Calculated properties

DFT-r2SCAN predicts that stannite copper cadmium tin selenide (I-42m) (uniaxial [110] strain of +1%) has an energy relative to the unstrained structure of 0.449 meV atom⁻¹ and a uniaxial tensile stress (negative in compression) of 0.634 GPa.
PET-OMat-S (machine-learned potential) predicts that Cs6CoZnCl10 (I-42m) (-1.6% uniaxial strain along [110]) has an energy relative to the unstrained structure of 0.391 meV atom⁻¹ and a uniaxial tensile stress (negative in compression) of -0.217 GPa.
RPBE gives CaTiCd4Sb4 (P2/m) an electron spin polarization in an energy window around EF of 84.66 % and a maximum atom-resolved spin moment of 1.802 μ_B.
GFN1-xTB (tight binding) gives 4H-silicon carbide (P6_3mc) ((0001)-plane biaxial strain: +4.5%, cell clamped out of plane) an energy relative to the unstrained structure of 67.37 meV atom⁻¹ and an average in-plane normal stress (+ tensile, − compressive) of 19.26 GPa.
DFT-PBE gives titanium orthosilicate (TiSiO4) (I-4) a compression modulus of 91 GPa.
DFT-PBE gives Sc3Mn2Si3 (Cmcm) a formation enthalpy of -0.7 eV per atom.
DFT (LDA) gives Mn2Sb2Te5 (P-3m1) (magnetic moments reversed on every other (10-11) plane) a maximum atom-resolved spin moment of 4.165 μ_B.
PW91 gives rocksalt sodium bromide (Fm-3m) (biaxial ε∥ = +1.5%, (001) plane) (remark: without LO-TO splitting) an ω_max(Γ) of 136 cm^-1. As measured, NaBr (Fm-3m) has a highest zone-centre phonon of 135 cm⁻¹ (film, far-infrared transmission).
HSEsol gives Li3PO4 (Pmn21) (on the lattice of Li3VO4) a calculated minimum vertical band gap of 7.180 eV. As measured, unstrained Li3PO4 (Pnma) has an optical gap of 8.16 eV (single crystal, 293 K, optical absorption edge at K = 100 cm-1).
DFT (LDA) predicts that TiSnS4 (I-4) (+3% uniaxial strain along [001]) has a unit cell dimension a of 5.199 Å, a length of lattice vector c of 10.49 Å, a crystallographic density Dx of 3.452 g/cm^3, a mean nearest-neighbour (NN) spacing of 2.275 Å, a shortest S–neighbor distance in the first coordination shell of 2.249 Å and a longest S bond length in the first coordination shell of 2.406 Å.
optB88-vdW predicts that TiMo2ReTe8 (P-6m2) (at 2 GPa) has a D(E) averaged from about 0.4 eV below to about 0.4 eV above EF of 0.439 states/eV per atom.
DFT-PBE predicts that sulvanite Cu3NbS4 (P-43m) (on the lattice of Cu3VS4) has a mean nearest-neighbour (NN) spacing of 2.329 Å and a mean bond length between the Nb site and its 4 nearest neighbours of 2.321 Å.
DFT-PBE predicts that Ti6GaBSb (P-6) (uniaxial [0001] strain of +0.5%) has a unit cell dimension a of 6.993 Å, a length of lattice vector c of 3.423 Å, a crystallographic density Dx of 5.607 g/cm^3, a mean nearest-neighbour (NN) spacing of 2.547 Å, a shortest Ga–neighbor distance in the first coordination shell of 2.737 Å and a longest Ga bond length in the first coordination shell of 2.747 Å.
MACE-MPA-0 (machine-learned potential) gives BaCaHfZrO6 (Pmmm) a formation enthalpy of -3.4 eV per atom.
SevenNet-0 (machine-learned potential) predicts that Ba2TiNbO6 (P4/mmm) (uniaxial [100] strain of +2%) has an energy relative to the unstrained structure of 3.452 meV atom⁻¹ and a uniaxial tensile stress (negative in compression) of 3.920 GPa.
DFT-r2SCAN gives AlB2As3 (Cmc2_1) (at 16 GPa) a unit cell dimension a of 3.388 Å, a length of lattice vector b of 18.54 Å, a length of lattice vector c of 5.586 Å, a crystallographic density Dx of 5.175 g/cm^3 and a mean nearest-neighbour (NN) spacing of 2.061 Å.